Calculations on CrVO4-type ferric vanadate with HSE yield a maximum atomic magnetic moment μ_max of 4.04 μ_B, a saturation magnetisation μ_0M_s of 0.00 T and an E(lowest non-FM order) − E(FM) of -19 meV per magnetic atom. In experiments on FeVO4 (P-1), the ordered moment is 4.51 μB (for Fe, the largest of three sites, along the ellipse's major axis, at 2 K, by neutron diffraction).
With r²SCAN+U, we obtain for Rb₂Ba₄Mn₅TeO₁₈ (P3̄m1) a maximum atomic magnetic moment μ_max of 2.54 μ_B, a saturation magnetisation μ_0M_s of 0.00 T and an E(lowest non-FM order) − E(FM) of -102 meV per magnetic atom.